Calculated properties

B1 Ga1 Ti1 in P-6m2, no. 187, -1% (0001) biaxial strain | PBEsol | atomic volume: 11.8 Å³ per atom
Ge1 Li2 S1 Se3 Sn1 in Cm, no. 8, -1.6% (100) biaxial strain | BEEF-vdW | atomic volume: 24.5 Å³ per atom
Sn3Si5GeC3 in Cm | vdW-DF2 | atomic volume: 19.9 Å³ per atom
Mn1 O4 Pd1 in P-1, no. 2 | vdW-DF-cx | atomic volume: 10.8 Å³ per atom
As1 B4 P3 in P-43m, no. 215 | GFN1-xTB (tight binding) | atomic volume: 12.3 Å³ per atom
Nb1 Ru6 Si4 W1 in I4/mmm, no. 139, uniaxial [001] strain of -1% | HSE06 | atomic volume: 13.0 Å³ per atom
As1 Au1 Ba1 Ca1 in F-43m, no. 216 | SCAN | atomic volume: 27.9 Å³ per atom
CaAl2SiGeO8 in P3 | PBEsol | atomic volume: 13.3 Å³ per atom
Al1 Mo1 Ta1 Ti3 in I4/mmm, no. 139 | EAM (force field) (remark: doubtful: it relaxed to a cell whose proportions differ from the given one's by over 8%) | atomic volume: 17.3 Å³ per atom
Pt3 S5 Te3 Zr1 in P3m1, no. 156 | rVV10 | atomic volume: 22.7 Å³ per atom
N1 Y1 in P6<sub>3</sub>/mmc, no. 194 | revPBE0 | atomic volume: 17.1 Å³ per atom [measured: N1 Y1 (Fm-3m): volume = 14.50 Å³/atom (diffraction)]
Au1 Ca1 Ga1 Pd1 in R3m, no. 160 | PBEsol | atomic volume: 20.3 Å³ per atom
Cu3 K1 P2 Rb2 in R-3m, no. 166 | r²SCAN+rVV10 | atomic volume: 24.5 Å³ per atom
CoAlSi in P21/m, at 6 GPa | HSE03 | atomic volume: 12.8 Å³ per atom
Ag1 Al3 As2 Se2 in P-4m2, no. 115 | r²SCAN | atomic volume: 23.8 Å³ per atom
SnPbGe2 in Pmc21, -1.6% biaxial strain in the (001) plane | r²SCAN+rVV10 | atomic volume: 29.1 Å³ per atom